compound & space group & case & measured & method & cell volume per atom [Å3/atom] \\
\hline
MnIn$_2$Ba$_2$O$_6$ & I4/mmm & - & - & DFT (PBEsol) & 15.2 \\
Ag & Im-3m & - & Ag (Fm-3m): volume = 17.05 Å³/atom (293 K, diffraction) & optB88-vdW & 18.2 \\
Sc$_4$Y$_3$N$_7$ & R-3m & R-3m order with 43% unlike pairs & - & DFT (PBE) & 12.9 \\
Gd$_3$OSF$_5$ & Pm & - & - & PBE+U & 15.0 \\
AlGaIn2O6 & Cm, #8 & - & - & optB88-vdW & 12.2 \\
MnGeO3 & R3c & -3.6% biaxial strain in the (0001) plane & unstrained MnGeO3 (Pbca): volume = 12.07 Å³/atom (diffraction) & MACE-MPA-0 (machine-learned potential) & 10.2 \\
Ba$_2$OTe & P3m1 & - & Ba2OTe (P4/nmm): volume = 31.49 Å³/atom (200 K, diffraction) & PBEsol+D3 & 36.9 \\
InMn$_4$Cr & P6$_3$mc & - & - & DFT (PBE) & 12.8 \\